Computed values

With DFT (PBEsol), we obtain for Hf₃TaNi₂ [Fmm2] a θ_D from elastic constants of 222.4 K.
With DFT (PBEsol), we obtain for a substitutional Ba impurity at the La site (site 2 of 2) in La₂YScO₆ [R3] (1 in 6) a net magnetic moment of the simulation cell (spin only) of 0.975 μB and a maximum site-projected spin moment of 0.144 μB.
With MACE-MPA-0 (machine-learned potential), we obtain for lead metaantimonate (PbSb₂O₆) [P3̄1m] a shear modulus (VRH average) of 43.26 GPa, a Young's modulus (Voigt–Reuss–Hill average) of 111.5 GPa, an elastic tensor component C11 of 202.8 GPa, an elastic tensor component C12 of 90.24 GPa, an elastic tensor component C13 of 45.81 GPa and an elastic tensor component C33 of 96.79 GPa.
With PET-MAD-S 1.6 (machine-learned potential), we obtain for ZrTiAs2 [P63mc] an elastic tensor component C44 of 106.7 GPa, a Poisson's ratio (Voigt–Reuss–Hill average) of 0.236, a speed of sound (longitudinal, polycrystalline) of 5.619 km/s, a polycrystalline transverse sound velocity of 3.302 km/s and a θ_D from elastic constants of 408.7 K.
With HSE06 hybrid DFT, we obtain for a Mg₂TaN₃(100) slab [Cmc2₁] (10.1 Å film) a mean nearest-neighbour (NN) spacing of 1.952 Å, a vertical distance between the film's topmost and bottommost nuclei of 8.165 Å and a shortest interatomic distance of 1.878 Å.
Calculations on the (001) surface of ZrF4 [P21/c] (15.3 Å film) with vdW-DF3-opt1 yield an IP of 10.11 eV.
With PBEsol+SOC, we obtain for a substitutional Ag impurity at the Mg site in inverse spinel magnesium indium oxide [Imma] (1 in 4) (remark: doubtful) a net magnetic moment of the simulation cell (spin only) of 0.111 μB and a maximum site-projected spin moment of 0.049 μB.
With rVV10, we obtain for gallium selenide (GaSe) [Cm] a compression modulus of 31 GPa. Experiment gives GaSe (P-6m2) a bulk modulus of 28.6 GPa (the Reuss average, which is a lower bound, from measured elastic constants).
Calculations on Ni substituting for Pt in YPt2B [P3212] (1 in 18) with r2SCAN+rVV10 yield a calculated ε(lowest unoccupied) − ε(highest occupied) of 0.000 eV.
Calculations on SrAg₂ [C2/c] with r2SCAN meta-GGA yield a DOS within ~0.4 eV of E_F of 0.375 states/eV per atom.
Calculations on a substitutional vanadium impurity at the Cr site in Mo₂CrMn₃ [R3̄m] (1 in 4) with HSE06 hybrid DFT yield a substitution energy of -1.64 eV.
Calculations on U₂CoPtSn [Pmc2₁] with SevenNet-0 (machine-learned potential) (remark: doubtful: it relaxed to a cell whose proportions differ from the given one's by over 8%) yield a V/N of 19.5 Å³ per atom.
With B1WC, we obtain for a neutral vacant Al site in CaGaAlS₄ [Cmcm] (56-atom cell) (remark: doubtful) a calculated largest gap near E_F of 0.810 eV and a calculated ε(lowest unoccupied) − ε(highest occupied) of 0.810 eV.
Calculations on NaHg₅S₆ [P1] (close pair) with HSE06 hybrid DFT (remark: doubtful: it includes the strain energy of another functional's geometry) yield a pair association energy (negative favors association) of -0.651 eV.
Calculations on Sb substituting for P in Al2BP2As [I-4m2] (1 in 18) with SOGGA (remark: doubtful: it includes the strain energy of another functional's geometry) yield a substitution energy of 1.17 eV.
With r2SCAN+SOC, we obtain for a substitutional Ge impurity at the Nb site in cubic perovskite BaNbO₃ [Pm3̄m] (1 in 8) (remark: doubtful) a substitution energy of 4.38 eV.
Calculations on a neutral Fe vacancy in Zr2FeAl3 [R-3m] (24-atom cell) with r2SCAN meta-GGA (remark: doubtful) yield a DOS within ~0.4 eV of E_F of 0.680 states/eV per atom and a net magnetic moment of the simulation cell (spin only) of 3.401 μB.
Calculations on Pt4As7N [R3] with DFT (PBEsol) yield a DOS within ~0.4 eV of E_F of 0.170 states/eV per atom and an E_mix (ref. PtN₂ and PtAs₂, both Pa3̄) of 156.1 meV per atom.
Calculations on the (100) surface of SrGaN [P4/nmm] (13.2 Å film) with r2SCAN meta-GGA yield a mean nearest-neighbour (NN) spacing of 2.075 Å, a vertical distance between the film's topmost and bottommost nuclei of 11.39 Å and a shortest interatomic distance of 1.794 Å.
With r2SCAN meta-GGA, we obtain for a Pt₂AgGa₂(100) slab [P4/mbm] (11.1 Å film) a surface formation energy of 1.52 J/m².
With r2SCAN meta-GGA, we obtain for a substitutional Te impurity at the Cl site (site 1 of 2) in Rb₄HCl₃ [Cmmm] (1 in 12) a lattice parameter a of 9.184 Å, a cell length b of 13.12 Å, a c-axis length of 4.683 Å, a ⟨d⟩ from the doped site to its 6 NNs of 3.583 Å and a relative variation of the volume per atom of 2.331 %.
Calculations on a neutral vacant Zn site in Ba₂Ag₃ZnAl₄ [P4̄m2] (40-atom cell) with DFT (PBEsol) yield a DOS within ~0.4 eV of E_F of 0.638 states/eV per atom.
Calculations on a neutral vacant Ta site in TaCuGaAl [Pmmm] (32-atom cell, from the pure elements) with r2SCAN+SOC (remark: doubtful: it includes the strain energy of another functional's geometry) yield a ΔE_f of 1.00 eV.
With r2SCAN+rVV10, we obtain for a neutral Pd-on-Ge antisite defect (site 1 of 3) in La₂Pd₃TiGe₄ [P4̄m2] (30-atom cell) a DOS within ~0.4 eV of E_F of 0.493 states/eV per atom.